Computed values

cubic CaTiO3 [Pm-3m], at 3 GPa / rigid-ion Morse (force field) (remark: without LO-TO splitting) / maximum zone-center phonon frequency (no LO-TO splitting) 772 cm^-1
Mg4 O9 Sb2 [No. 165] / PET-MAD-S 1.6 (machine-learned potential) (remark: without LO-TO splitting) / maximum zone-center phonon frequency (no LO-TO splitting) 753 cm^-1
IrPtSi2 [Pmm2] / DFT (PBE) (remark: without LO-TO splitting) / maximum zone-center phonon frequency (no LO-TO splitting) 375 cm^-1
Cu4Br3Cl [Pm-3m] / DFT (PBEsol) (remark: without LO-TO splitting) / maximum zone-center phonon frequency (no LO-TO splitting) 160 cm^-1
Al2 Ga3 In1 Sb6 [No. 8] / PET-MAD-S 1.6 (machine-learned potential) (remark: without LO-TO splitting) / maximum zone-center phonon frequency (no LO-TO splitting) 316 cm^-1
skutterudite CeRu4P12 / DFT (r2SCAN) (remark: without LO-TO splitting) / maximum zone-center phonon frequency (no LO-TO splitting) 424 cm^-1
Bi1 P1 S1 Te2 [No. 160] / PBE+D3(BJ) (remark: without LO-TO splitting) / maximum zone-center phonon frequency (no LO-TO splitting) 279 cm^-1
Bi2RuFeO6 [Cm] / MACE-MPA-0 (machine-learned potential) (remark: without LO-TO splitting) / maximum zone-center phonon frequency (no LO-TO splitting) 549 cm^-1
GaP (gallium phosphide) [No. 166] / DFT (PBEsol) (remark: without LO-TO splitting) / maximum zone-center phonon frequency (no LO-TO splitting) 459 cm^-1 [measured: GaP (F-43m): highest zone-centre phonon 366 cm⁻¹ (300 K, infrared reflectivity)]
NiAs-type CrSb [P63/mmc] / PET-OMat-S (machine-learned potential) (remark: without LO-TO splitting) / maximum zone-center phonon frequency (no LO-TO splitting) 248 cm^-1
MgCdTe2 [R3m], +1.5% biaxial strain in the (0001) plane / DFT (PBEsol) (remark: without LO-TO splitting) / maximum zone-center phonon frequency (no LO-TO splitting) 245 cm^-1
VZn3 [Pm-3m], -1.5% biaxial strain in the (001) plane / WC (remark: without LO-TO splitting) / maximum zone-center phonon frequency (no LO-TO splitting) 307 cm^-1
WNbV2O8 [Cmmm] / PET-OMat-S (machine-learned potential) (remark: doubtful: it relaxed to a cell whose proportions differ from the given one's by over 8%; without LO-TO splitting) / maximum zone-center phonon frequency (no LO-TO splitting) 787 cm^-1
Hf1 O4 Ta1 [No. 123] / SevenNet-0 (machine-learned potential) (remark: without LO-TO splitting) / maximum zone-center phonon frequency (no LO-TO splitting) 573 cm^-1
As1 In4 P1 Sb2 [No. 8] / MACE-MPA-0 (machine-learned potential) (remark: without LO-TO splitting) / maximum zone-center phonon frequency (no LO-TO splitting) 284 cm^-1
Bi1 La1 O6 Ti2 [No. 155] / SevenNet-l3i5 (machine-learned potential) (remark: without LO-TO splitting) / maximum zone-center phonon frequency (no LO-TO splitting) 599 cm^-1
Al1 As3 Sb2 [No. 156] / DFT (r2SCAN) (remark: doubtful: it relaxed to a cell whose proportions differ from the given one's by over 8%; without LO-TO splitting) / maximum zone-center phonon frequency (no LO-TO splitting) 411 cm^-1
Bi2 Se1 Te2, 2D slab / DFT (PBEsol) (remark: without LO-TO splitting) / maximum zone-center phonon frequency (no LO-TO splitting) 158 cm^-1
hexagonal-diamond germanium, -1.2% (0001) biaxial strain / GFN1-xTB (tight binding) (remark: without LO-TO splitting) / maximum zone-center phonon frequency (no LO-TO splitting) 243 cm^-1 [measured: unstrained Ge (4-layer polytype, P63/mmc): highest zone-centre phonon 299 cm⁻¹ (powder, Raman)]
Cl1 O4 P1 Y4 [No. 12] / SevenNet-l3i5 (machine-learned potential) (remark: without LO-TO splitting) / maximum zone-center phonon frequency (no LO-TO splitting) 546 cm^-1
Ag1 Mg1 [No. 166] / EAM (force field) (remark: doubtful: it relaxed to a cell whose proportions differ from the given one's by over 8%; without LO-TO splitting) / maximum zone-center phonon frequency (no LO-TO splitting) 243 cm^-1
Sr2GaTaO6 (strontium gallium tantalate) [No. 87], -1% (001) biaxial strain / DFT (PBE) (remark: without LO-TO splitting) / maximum zone-center phonon frequency (no LO-TO splitting) 815 cm^-1
ordered Sc0.8Al0.2N [No. 71] / SevenNet-0 (machine-learned potential) (remark: without LO-TO splitting) / maximum zone-center phonon frequency (no LO-TO splitting) 691 cm^-1
zinc-blende InAs [F-43m], -0.8% biaxial strain in the (001) plane / DFT (PBEsol) (remark: without LO-TO splitting) / maximum zone-center phonon frequency (no LO-TO splitting) 218 cm^-1 [measured: unstrained InAs (F-43m): highest zone-centre phonon 214.8 cm⁻¹]